Calculated properties

Zr2GeSiO8 [C2/m]
functional: HSE06@PBE
theoretical VBM–CBM gap: 3.3 eV

Al3 Ga1 In2 P6 [Cm], uniaxially strained by +2% along [010]
functional: HSE06@PBE
theoretical lowest direct bandgap: 2.240 eV

SiO2 [Fd-3m], at 1.5 GPa
functional: HSE06
theoretical VBM–CBM gap: 7.1 eV
experiment: SiO2 (phase not stated) at ambient pressure: band gap = 9.0 eV (indirect)

Cd1 S6 Sn5 [Pm], +1.5% (010) biaxial strain, out-of-plane dimension fixed
functional: r2SCAN
hole conductivity effective mass (directional harmonic mean): 0.409 m_0

ordered InP₀.₆As₀.₄ [I4̄m2]
functional: MACE-MPA-0 (machine-learned potential)
GH: 25.44 GPa
Hill Young's modulus EH: 67.23 GPa
C11: 103.1 GPa
C12: 32.98 GPa
C13: 52.00 GPa
C33: 84.12 GPa

Se8 Sn2 Ti1 Zr1 [P2/m]
functional: r2SCAN
electronic DOS in a window of about ±0.4 eV centered on the Fermi energy: 0.227 states/eV per atom

F2 Na4 Se2 Sr1 [P4/mmm]
functional: LDA
theoretical lowest direct bandgap: 1.291 eV

ordered Sn₀.₅Si₀.₅O₂ [Cmmm], (001)-plane biaxial strain: +1%
functional: PBEsol
E(ε) − E(0): 2.259 meV/atom
average of the two in-plane principal stresses (tension taken as positive): 3.965 GPa

Na2 Pb1 S4 Sr1 [I4̄2m]
functional: PBEsol
theoretical lowest direct bandgap: 1.715 eV

MnFeNi2 [Pmmm], -1.5% biaxial strain in the (010) plane
functional: PBEsol
magnetic moment per atom: 0.0 μ_B/atom

Ge4 Si3 Ta1 [P4̄3m]
functional: PBE
electronic DOS in a window of about ±0.2 eV centered on the Fermi energy: 0.458 states/eV per atom
GH: 25.08 GPa
Hill Young's modulus EH: 67.24 GPa
C11: 96.64 GPa
C12: 57.15 GPa
C44: 29.43 GPa

L11 CoPt, FM
functional: r2SCAN+rVV10
magnetic moment per atom: 1.1 μ_B/atom
experiment: CoPt (CuAu type, P4/mmm): saturation moment per atom = 1 μB (0 K, ordered state)

ordered Cd₀.₇₅Zn₀.₂₅S [P4̄3m], (001)-plane biaxial strain: -1%
functional: PET-OMat-S (machine-learned potential)
remark: without LO-TO splitting
highest-frequency Γ mode without LO–TO splitting: 286 cm⁻¹

Ni3Cu3Sn2 [Amm2], -4.5% biaxial strain in the (001) plane
functional: PBE
a-axis lattice constant: 4.120 Å
lattice constant b: 5.203 Å
lattice parameter c: 9.959 Å
theoretical density: 9.398 g cm⁻³
avg. NN distance rNN: 2.544 Å
shortest Sn nearest-neighbour distance: 2.603 Å

Na3As-type sodium antimonide, (0001)-plane biaxial strain: -1.5%
functional: PBEsol
minimum optical phonon frequency ω_min at the Γ point (imaginary modes negative): 45.63 cm⁻¹

Cd1 Mn1 O6 Ti2 [R3]
functional: LDA+U
largest local spin magnetic moment μ_spin: 4.591 Bohr magnetons

cubic PbTiO3 [Pm-3m]
functional: revPBE
theoretical lowest direct bandgap: 1.670 eV

zinc arsenide [Ia3̄], (001)-plane biaxial strain: +2%
functional: r2SCAN
volume per atom: 21 Å³ per atom
experiment: unstrained Zn3As2 (Pn-3m): volume = 19.61 Å³/atom (diffraction)

ordered Ge₀.₂₅Si₀.₇₅O₂ [C2]
functional: PBEsol
minimum optical phonon frequency ω_min at the Γ point (imaginary modes negative): 50.78 cm⁻¹

Mg2 O6 Si1 Sn1 [R3], uniaxially strained by +3% along [0001]
functional: PBEsol
mean transverse strain ε_trans: -0.432 %

Hg1 Se1 Te5 Zn5 [P3m1]
functional: HSE06@PBE
theoretical lowest direct bandgap: 0.804 eV

wurtzite AlP [P63mc], +1% uniaxial strain along [11-20]
functional: GFN1-xTB (tight binding)
E(ε) − E(0): 0.668 meV/atom
uniaxial stress (+ tensile, − compressive): 0.972 GPa

TaRuIrCo [Pmmm], +1.6% uniaxial strain along [100]
functional: LDA
theoretical VBM–CBM gap: 0.0 eV

Cu6 S5 Se1 [P3m1]
functional: PBE
a-axis lattice constant: 3.834 Å
lattice parameter c: 16.72 Å
theoretical density: 4.839 g cm⁻³
avg. NN distance rNN: 2.242 Å
shortest Cu nearest-neighbour distance: 2.214 Å
first-shell Cu bond distance (max.): 2.387 Å